compound; symmetry; system; theory; remark; volume per atom [Å3/atom]; experimental value
trigonal Pt5SSe5Te4; P3m1; (0001) plane strained biaxially by -3%; PBE+D3(BJ); -; 20.8; -
orthorhombic TiIrSi2; Pmmm; -; DFT-r2SCAN; -; 13.6; -
rhombohedral Ga3AlO6; R3; (0001) plane strained biaxially by +1%; DFT-PBE; -; 9.9; -
HfSnSSe3; P3m1; -; PBE+D3(BJ); -; 24.1; -
TiNb; I41/amd; -; PET-MAD-S 1.6 (machine-learned potential); -; 17.7; -
cubic LuIn3; Pm-3m; (001) plane strained biaxially by -1.2%; DFT-PBEsol; -; 22.6; unstrained LuIn3 (Pm-3m): volume = 23.59 Å³/atom (diffraction)
Ga3B2P3Sb2; R3m; -; DFT-PBE; -; 20.0; -
orthorhombic PdSi; Pmmn; -; DFT-r2SCAN; -; 14.2; PdSi (Pnma): volume = 14.65 Å³/atom (diffraction)
monoclinic Mg4SSe2Te; Cm; -; DFT (LDA); -; 26.5; -
Na2Fe2F7; Imm2; -; PBE+U; -; 13.6; -
rhombohedral LiMnPO4; R-3; -; PW91; not the ground state; 12.2; LiMnPO4 (Pnma): volume = 10.81 Å³/atom (diffraction)
RhAg4; I4/m; -; SevenNet-0 (machine-learned potential); -; 17.2; -
rock salt YAs; Fm-3m; -; rSCAN; -; 24.6; volume = 24.21 Å³/atom (diffraction)
orthorhombic MoAl; Cmmm; -; PET-OMat-S (machine-learned potential); -; 15.3; -
BaAl2SnO6; I-42m; -; SevenNet-l3i5 (machine-learned potential); -; 11.3; -
BaLaBiCl8; C2; +2% uniaxial strain along [010]; PET-OMat-S+D3(BJ) (machine-learned potential); -; 26.3; -